Ga₃P₂As [P3m1, No. 156] by PBE+D3(BJ) => direction-averaged hole mass mh (harmonic mean) 0.175 m0
SnZnO₂ [Pm, No. 6] by BLYP => enthalpy of formation -1.34 eV atom⁻¹
SnZrPb₂O₆ [Pmm2, No. 25] by optB88-vdW => direction-averaged hole mass mh (harmonic mean) 0.694 m0
GdPt3 [Pm-3m] by PET-OMat-S (machine-learned potential) => average volume per atom 17.9 Å³/atom [expt.: volume 17.12 Å³/atom (diffraction)]
SnNiCuAg [F4̄3m, No. 216] by PBE => enthalpy of formation 0.07 eV atom⁻¹
AlGaMgSe₄ [I4̄, No. 82], at 1 gigapascals by AM05 => average volume per atom 24.8 Å³/atom
SnGe₂SiO₈ [P2, No. 3] by SCAN (remark: doubtful: it includes the strain energy of another functional's geometry) => enthalpy of formation -2.06 eV atom⁻¹
Hf₂GeSiO₈ [I4̄m2, No. 119], in the Hf₂SnSiO₈ lattice by PBEsol => direction-averaged hole mass mh (harmonic mean) 2.381 m0
GeO [Pnma] by rev-vdW-DF2 => average volume per atom 16.1 Å³/atom
Ru₂SrBaO₆ [Imm2, No. 44], at 10 gigapascals by PBEsol => unit-cell edge length a 5.480 Å, unit cell dimension b 7.752 Å, length of lattice vector c 5.531 Å, density ρ 7.394 g/cm³, average nearest-neighbor distance 2.067 Å, shortest bond length from O to its first coordination sphere 1.948 Å
PtPdGeSi [Pmn2₁, No. 31], in the PdNiGeSi lattice by PBEsol => near-Fermi-level density of states (DOS, window half-width ≈ 0.2 eV) 0.236 states/eV per atom
ordered CdS₀.₅Se₀.₅ [R3m, No. 160] by PBE => direction-averaged hole mass mh (harmonic mean) 0.203 m0